Simulation summary

WMoRu6 (space group P-6m2) by SevenNet-l3i5 (machine-learned potential) -> formation enthalpy -0.09 eV/atom
Sn3Si (space group No. 115) by PBE -> bulk elastic modulus 44 GPa
Sr2H2ClBr (space group No. 99), Se_Cl center, 1 in 4 by PBE+D3(BJ) (remark: doubtful: it includes the strain energy of another functional's geometry) -> substitution energy E_sub 2.99 eV
LiAlO2 (space group P41212), N substituting for O, 6.25% N by PBE -> total spin magnetic moment of the cell 1 μB, largest single-site spin moment (m_max) 0.558 μB
Mg6S2Se3Te (space group P3m1), Cl substituting for Se (site 1 of 3), 1 in 12 by r²SCAN+rVV10 (remark: doubtful: the moment doesn't fit the electron count, so bands are partly filled on this k-mesh) -> total spin magnetic moment of the cell 0.556 μB, largest single-site spin moment (m_max) 0.018 μB
(100)-oriented WHfO4 surface (space group No. 31), 7.6 Å film by PBE -> DOS within ~0.2 eV of E_F 0.325 states/eV per atom
(11-20)-oriented Li4SSe surface (space group No. 166), 10.4 Å film by PBE -> electron affinity 2.11 eV
InGaAlN3 (space group P3m1), (11-20) surface, 6.6 Å film by PBE -> surface energy γ 1.40 J m⁻²
K2RhF6, (10-10) slab, about 10 Å thick, with Cs for the outermost K by HSE06 -> largest single-site spin moment (m_max) 0.800 μB
BaCu2Se2 (space group No. 139), neutral v_Se center, 25-atom cell, from the pure elements by PBEsol -> formation enthalpy 2.57 eV
reidite (ZrSiO4) (space group I41/a), (001) surface, 10.6 Å film by SevenNet-0 (machine-learned potential) -> surface energy γ 0.82 J m⁻²
CuS2 (space group Pa-3) by PBE -> cell volume per atom 16.4 Å^3/atom [measured: volume 16.17 Å³/atom (diffraction)]